Simulation summary

When trigonal SnO2 (#154) is calculated with PBE+D3(BJ), the total energy with respect to the P6222 structure is -147.8 meV atom⁻¹. We ran SevenNet-l3i5 (machine-learned potential) on monoclinic InCu7O4 (#10) and found that its shear modulus (VRH average) is 9.32 GPa and its E_Hill is 26.68 GPa. We ran PET-MAD-S 1.6+D3(BJ) (machine-learned potential) on monoclinic ordered Bi2S1.5Te1.5 (#12) and found that its bulk modulus is 29 GPa. We ran DFT (PBE) on monoclinic TaSbO5 (#10) (under biaxial strain of +2.4% in the (001) plane, other dimensions fixed) and found that its strain energy is 22.41 meV atom⁻¹ and its mean in-plane stress (negative in compression) is 10.27 GPa. When orthorhombic ordered SnZr0.5Ti0.5O3 (#25) is calculated with LAK, the calculated E_g is 1.88 eV. When tetragonal Sr2TiRuO6 (#87) is calculated with hybrid DFT (HSE06), the largest atomic spin magnetic moment is 1.492 Bohr magnetons. We ran DFT (PBE) on trigonal Sn3STe2 (#156) (P3m1 atomic arrangement with 33% mixed pairs) and found that its density ρ is 5.931 g/cm3 and its ⟨d_NN⟩ is 3.067 angstrom. We ran DFT (r2SCAN) on hexagonal perovskite RbNiCl3 (-0.75% biaxial strain parallel to (0001)) and found that its frequency of the lowest Γ-point optical mode (negative values denote imaginary frequencies) is 43.98 cm^-1. When rhombohedral Bi2MnFeO6 (#146) (-1% biaxial strain parallel to (0001)) is calculated with DFT (PBEsol), the average volume per atom is 11.6 Å³/atom. We ran SevenNet-0 (machine-learned potential) on monoclinic ordered In0.5Ga0.5AlO3 (#8) (uniaxial [100] strain of -3%) and found that its average volume per atom is 10.8 Å³/atom. We ran DFT (PBEsol) on tetragonal K2MnF4 (#139) (uniaxial [110] strain of -1.5%) and found that its mean transverse strain ε_trans is 0.517 %. When W2MoGeSi5 (Fmm2) is calculated with DFT (LDA), the a-axis lattice constant is 4.524 angstrom, the length of lattice vector b is 13.59 angstrom, the lattice constant c is 7.832 angstrom, the density ρ is 9.333 g/cm3, the ⟨d_NN⟩ is 2.579 angstrom and the shortest Ge–neighbor distance in the first coordination shell is 2.595 angstrom. We ran DFT (PBE) on HoTiFe11 (Imm2) and found that its a-axis lattice constant is 4.712 angstrom, its length of lattice vector b is 8.402 angstrom and its lattice constant c is 8.496 angstrom. When a sheet of ZrSnSe4 (in-plane strain: -1.6%, biaxial) is calculated with PBE+SOC, the calculated E_g is 0.00 eV. We ran hybrid DFT (HSE06) on trigonal ordered W0.5Mo0.5SSe (#156) and found that its calculated direct band gap is 1.949 eV. In experiments on W0.5Mo0.5SSe (alloy, P63/mmc), the optical gap is 1.74 eV (nanostructure, UV-Vis absorbance). When orthorhombic Au2PdIn (#47) is calculated with revTPSS (remark: doubtful: it includes the strain energy of another functional's geometry), the E_f is -0.31 eV/atom. When trigonal ordered Cd0.5Zn0.5Te (#156) is calculated with PET-OMAD-S+D3(BJ) (machine-learned potential) (remark: without LO-TO splitting), the maximum zone-center phonon frequency (no LO-TO splitting) is 190 cm^-1. When monoclinic SiO2 (#15) (-2.25% biaxial strain parallel to (001)) is calculated with PBE+D3, the calculated E_g is 5.91 eV. As measured, unstrained SiO2 (amorphous, fused silica) has a band gap of 8.9 eV. When paraelectric LiNbO3 (uniaxial [1-100] strain of +2%) is calculated with DFT (PBEsol) (remark: doubtful), the conduction-band effective mass is 0.58 mₑ. We ran DFT (PBE) on orthorhombic CoFe (#38) and found that its density of electronic states g(E) within roughly 0.2 eV on either side of the Fermi level is 0.877 states/eV per atom, its degree of spin polarisation around E_F is -62.55 % and its largest atomic spin magnetic moment is 2.691 Bohr magnetons. Measurements on CoFe (Pm-3m) find an ordered moment of 2.9 μB (for Fe, ordered alloy, neutron diffraction and magnetometer). When Li2GeTeO6 (R3) (+2% biaxial strain in the (0001) plane) is calculated with DFT (PBE), the (0001) out-of-plane strain is -1.155 %. When a sheet of ZnGeBr6 (on the lattice of CdGeBr6) is calculated with DFT (LDA), the calculated direct band gap is 1.518 eV. When tetragonal PbTi2SnO6 (#123) (under an applied pressure of 3 GPa) is calculated with DFT (PBEsol), the directionally averaged hole effective mass (harmonic mean) is 0.370 mₑ. When rhombohedral ordered Mg0.2Zn0.8S (#160) (uniaxial [11-20] strain of -3.6%) is calculated with DFT (r2SCAN), the average volume per atom is 19.8 Å³/atom.